Computed values

formula & space group & system & theory & result & measured \\
\hline
zinc blende GaBi & - & +1% uniaxial deformation along [110], cell otherwise fixed & PBEsol+SOC & computed band gap 0.0 eV & - \\
WS$_3$ & Pm-3m & (001)-plane biaxial strain: +4.5% & PBEsol & mean in-plane stress, positive in tension 8.721 GPa & - \\
Hf3Si3N8 & P-6 & - & PET-OMAD-S+D3(BJ) (machine-learned potential) & elastic constant C44 47.90 GPa; Poisson's ratio (Hill average) 0.357; longitudinal speed of sound in a polycrystal 5.424 km/s; transverse speed of sound in a polycrystal 2.560 km/s; elastic Debye temperature 363.3 K & - \\
H & I4/mmm & +2.4% uniaxial deformation along [001], cell otherwise fixed & rev-vdW-DF2 & mean distance to the nearest neighbour 0.751 Å & - \\
ZrTiO$_4$ & Pmma & biaxially strained by -4.5% in the (001) plane, cell otherwise fixed & HSE06 & computed band gap 3.9 eV & unstrained ZrTiO4 (alloy, Pbcn): band gap 3.65 eV (diffuse reflectance at room temperature) \\
zinc blende InP & F-43m & - & PET-MAD-S 1.6 (machine-learned potential) & volume 26 Å³ per atom & volume 25.41 Å³/atom (diffraction) \\
Cd2SSe & R-3m & - & PBE & density 6.340 g/cm³; mean distance to the nearest neighbour 2.784 Å; lattice constant a 3.960 Å; mean distance from the Cd site to its 6 nearest neighbours 2.802 Å & - \\
Al$_2$NP & P3m1 & - & PBE+D3(BJ) & volume 15 Å³ per atom & - \\